First-principles data

Crystal & Space group & System & Functional & Remark & Result & measured \\
\hline
Sr2PdGa3 & Pmm2 & - & r²SCAN & - & lattice constant a 4.337 Å; lattice constant b 4.618 Å; lattice constant c 7.548 Å; density 5.391 g/cm³; mean distance to the nearest neighbour 2.797 Å & - \\
CaLa$_2$Ga$_3$ & P4/mmm & +2.4% uniaxial strain along [001] & r²SCAN & - & lattice constant a 3.674 Å; lattice constant c 11.61 Å; density 5.583 g/cm³; mean distance to the nearest neighbour 3.219 Å; shortest distance from Ca to its first shell of neighbours 3.154 Å; longest distance from Ca to its first shell of neighbours 3.154 Å & - \\
In2GaAlAs4 & R3m & - & r²SCAN & - & lattice constant a 4.163 Å; lattice constant c 40.91 Å; density 5.079 g/cm³; mean distance to the nearest neighbour 2.501 Å & - \\
Bi$_2$GeO$_5$ & Cmc2$_1$ & +3% biaxial strain in the (001) plane & r²SCAN & - & lattice constant a 16.19 Å; lattice constant b 5.684 Å; lattice constant c 5.353 Å; density 7.691 g/cm³; mean distance to the nearest neighbour 1.957 Å; shortest distance from O to its first shell of neighbours 1.744 Å & Bi2GeO5 (Cmc21): a = 15.667, b = 5.493, c = 5.376 Å (diffraction, on the paper's own axes) \\
α-tungsten carbide & - & - & r²SCAN & - & lattice constant a 2.912 Å; lattice constant c 2.836 Å; density 15.62 g/cm³; mean distance to the nearest neighbour 2.199 Å; shortest distance from W to its first shell of neighbours 2.199 Å; longest distance from W to its first shell of neighbours 2.199 Å & a = 2.9, c = 2.83 Å (hexagonal), density 15.77 g/cm³ (X-ray) \\
Hf$_2$Au$_2$CuZnAl$_2$ & P-4m2 & - & r²SCAN & doubtful: the k-mesh, or the interpolation on it, may be too coarse & lattice constant a 4.574 Å; lattice constant c 6.378 Å & - \\
Ti$_2$CSb & R-3m & - & r²SCAN & - & lattice constant a 3.233 Å; lattice constant c 20.14 Å; density 6.273 g/cm³; mean distance to the nearest neighbour 2.350 Å & - \\
InGaO3 & R3c & +1.5% biaxial strain in the (0001) plane & r²SCAN & - & lattice constant a 5.332 Å; lattice constant c 13.63 Å; density 6.905 g/cm³; mean distance to the nearest neighbour 1.988 Å; shortest distance from O to its first shell of neighbours 1.952 Å; longest distance from O to its first shell of neighbours 2.259 Å & - \\
KMgSb & P4/nmm & - & r²SCAN & - & lattice constant a 4.821 Å; lattice constant c 8.252 Å; density 3.207 g/cm³; mean distance to the nearest neighbour 3.157 Å & a = 4.812, c = 8.202 Å (diffraction) \\
CaAuO$_2$ & C2/m & - & HSE06 & - & lattice constant a 6.844 Å; lattice constant b 9.577 Å; lattice constant c 3.459 Å; density 7.883 g/cm³; mean distance to the nearest neighbour 2.125 Å; β of the conventional cell 90.23 ° & - \\
corundum-type gallium(III) oxide & - & - & r²SCAN & - & lattice constant a 4.985 Å; lattice constant c 13.44 Å; density 6.457 g/cm³; mean distance to the nearest neighbour 1.925 Å & a = 4.982, c = 13.433 Å (α (corundum)), density 6.44 g/cm³ (corundum, calculated from unit cell) \\
La$_2$InCd & P4/mmm & - & r²SCAN & - & lattice constant a 3.912 Å; lattice constant c 8.053 Å; density 6.805 g/cm³; mean distance to the nearest neighbour 3.421 Å & - \\
PtPdSe4 & C2/m & +0.75% biaxial strain in the (100) plane & r2SCAN+D3(BJ) & - & lattice constant a 11.83 Å; lattice constant b 3.772 Å; lattice constant c 6.532 Å; density 8.430 g/cm³; mean distance to the nearest neighbour 2.518 Å; shortest distance from Pt to its first shell of neighbours 2.514 Å & - \\
BeZnGe$_2$As$_4$ & I-4 & +0.5% uniaxial strain along [110] & HSE06 & - & lattice constant a 5.552 Å; lattice constant c 11.04 Å; density 5.068 g/cm³; mean distance to the nearest neighbour 2.339 Å; shortest distance from As to its first shell of neighbours 2.276 Å; longest distance from As to its first shell of neighbours 2.455 Å & - \\
HfAl$_2$Mn$_3$ & P4/mmm & - & r²SCAN & - & lattice constant a 3.109 Å; lattice constant c 9.560 Å; density 7.139 g/cm³; mean distance to the nearest neighbour 2.675 Å & - \\
Ca2MgSe3 & Immm & - & HSE06 & - & lattice constant a 4.075 Å; lattice constant b 5.843 Å; lattice constant c 12.24 Å; density 3.888 g/cm³; mean distance to the nearest neighbour 2.837 Å & - \\
Cd$_2$GeSe$_4$ & I-4 & - & HSE06 & - & lattice constant a 5.753 Å; lattice constant c 11.60 Å; density 5.308 g/cm³; mean distance to the nearest neighbour 2.460 Å & - \\
Mg3Cd3Se2Te4 & P3m1 & - & HSE06 & - & lattice constant a 4.498 Å; lattice constant c 21.95 Å; density 4.657 g/cm³; mean distance to the nearest neighbour 2.717 Å & - \\
Pd$_3$Ag & Cmmm & - & r²SCAN & - & lattice constant a 5.549 Å; lattice constant b 8.047 Å; lattice constant c 2.765 Å; density 11.49 g/cm³; mean distance to the nearest neighbour 2.765 Å & - \\
fluorite-type platinum dialuminide & - & -1.2% uniaxial strain along [111] & r²SCAN & - & lattice constant a 5.898 Å; density 8.066 g/cm³; mean distance to the nearest neighbour 2.544 Å; shortest distance from Al to its first shell of neighbours 2.544 Å; longest distance from Al to its first shell of neighbours 2.557 Å; mean transverse strain 0.419 % & unstrained PtAl2 (Fm-3m): a = 5.923 Å (polycrystal, XRD); unstrained PtAl2 (Fm-3m): density 7.963 g/cm³ (X-ray) \\
TaTiW8 & P-1 & - & r²SCAN & - & lattice constant a 5.269 Å; lattice constant b 5.270 Å; lattice constant c 6.906 Å; density 17.60 g/cm³; mean distance to the nearest neighbour 2.733 Å & - \\
Au2CuSbSe4 & I-42m & - & r²SCAN & - & lattice constant a 5.820 Å; lattice constant c 12.03 Å; density 7.294 g/cm³; mean distance to the nearest neighbour 2.477 Å; shortest distance from Cu to its first shell of neighbours 2.401 Å; longest distance from Cu to its first shell of neighbours 2.401 Å & - \\
carbon dioxide & Pnma & at 3 GPa & r2SCAN+D3(BJ) & doubtful & lattice constant a 8.561 Å; change in volume -16.31 % & - \\
Ca4PbTe5 & I4/mmm & at 2 GPa & r²SCAN & - & lattice constant a 4.471 Å; lattice constant c 31.63 Å; density 5.282 g/cm³; mean distance to the nearest neighbour 3.144 Å; shortest distance from Te to its first shell of neighbours 3.133 Å; longest distance from Te to its first shell of neighbours 3.211 Å & - \\